LaHfNbO6 (P-31c), +0.5% biaxial strain in the (0001) plane
functional: DFT-LDA
computed E_g (direct): 3.793 eV

AgPb2Br5 (C2/c)
functional: HSE
computed E_g (direct): 3.093 eV

CsRbHCl (R3m), +1.6% biaxial strain in the (0001) plane, other dimensions held
functional: WC
computed E_g (direct): 3.461 eV

orthorhombic VInO4, (100) biaxial strain, ε_∥ = +1.5%, ε_⊥ = 0
functional: HSE
computed E_g (direct): 4.685 eV

GaAgCl3Br (P1)
functional: evGW0@r2SCAN
computed E_g (direct): 6.122 eV

Zn4Mg2Se3Te3 (P3m1)
functional: HSE
computed E_g (direct): 1.596 eV

SnScSbTe4 (R3m), uniaxial [0001] strain of -2%
functional: HSE
computed E_g (direct): 0.625 eV

TeO2 (P42/mbc)
functional: HISS
computed E_g (direct): 5.446 eV
measured: TeO2 (alpha-TeO2 (paratellurite), P41212): smallest direct gap = 3.79 eV (powder, diffuse reflectance spectroscopy)

AlBP2 (P-4m2), uniaxial [110] strain of -1.5%
functional: HSE
computed E_g (direct): 1.505 eV

Ga2Ru (Fddd), under 3 GPa pressure
functional: MS2
computed E_g (direct): 1.147 eV

CoAsO4 (C2/m)
functional: r2SCAN+D3(BJ)
computed E_g (direct): 2.045 eV

SnCdCuAgSeS3 (P1)
functional: HISS
computed E_g (direct): 1.686 eV